First-principles data

Compound & Space group & System & Functional & Remark & Result & lab value \\
\hline
Al4Ga4Se7Te & No. 156 & uniaxial strain ∥ [11-20]: -2% & rVV10 & - & strain-induced change in total energy 2.664 meV/atom; uniaxial stress (tension positive) -1.650 GPa & - \\
AgMn4Nb6Pd & No. 139 & - & MS0 & - & E_f -0.11 eV per atom & - \\
ILaO4Sb2 & No. 123 & - & hybrid DFT (HSE06) & doubtful: it includes the strain energy of another functional's geometry & E_f -1.93 eV per atom & - \\
In6Ir & No. 123 & pressurized to 3 GPa & DFT (PBEsol) & - & volume 22.6 A^3/atom & - \\
GaGeIr2Sr2 & No. 99 & - & optB86b-vdW & - & E_f -0.57 eV per atom & - \\
Al2CaO6Ti & No. 146 & - & DFT (PBEsol) & - & polycrystalline shear modulus in the Voigt-Reuss-Hill approximation 94.99 GPa; Young's modulus (Voigt–Reuss–Hill average) 243.5 GPa; C11 361.3 GPa; C12 160.9 GPa; C13 92.49 GPa & - \\
Al3GaN4 & No. 115 & - & OFR2 & - & calculated minimum vertical band gap 3.400 eV & Al0.75Ga0.25N (alloy, wurtzite, P63mc): band gap = 5.25 eV (film, 300 K, deep-UV photoluminescence) \\
Al3B2NP4 & No. 160 & - & PBEsol+D3(BJ) & doubtful: the gap is so narrow that the bands may be crossed or inverted & calculated minimum vertical band gap 0.056 eV & - \\
Sc4SnC2Se & P-6m2 & - & r2SCAN+SOC & - & density of states within about 0.2 eV of the Fermi energy 0.209 states/eV per atom & - \\
FrLaO2 & No. 194 & - & DFT (r2SCAN) & - & me* 0.49 mₑ & - \\
BIn3N3P & No. 156 & biaxially strained by +2% in the (11-20) plane, cell otherwise fixed & r2SCAN+SOC & - & strain-induced change in total energy 12.18 meV/atom; avg. in-plane stress (+ = tension) 6.316 GPa & - \\
Hf2LiTi & No. 123 & - & hybrid DFT (HSE06) & - & frequency of the lowest Γ-point optical mode (negative values denote imaginary frequencies) 86.09 cm⁻¹ & - \\
AlB2Hf4Te & No. 187 & - & TM & - & density of states within about 0.2 eV of the Fermi energy 0.501 states/eV per atom & - \\
AlCaSr2 & No. 99 & - & DFT (PBEsol) & - & frequency of the lowest Γ-point optical mode (negative values denote imaginary frequencies) 59.92 cm⁻¹ & - \\
InZr2 & No. 194 & - & r2SCAN+D3(BJ) & - & ρλ figure of merit for c-axis transport 6.949 10⁻¹⁶ Ω m² & - \\
Pt9Cd2In & P-3m1 & - & DFT (r2SCAN) & - & E_f -0.30 eV per atom & - \\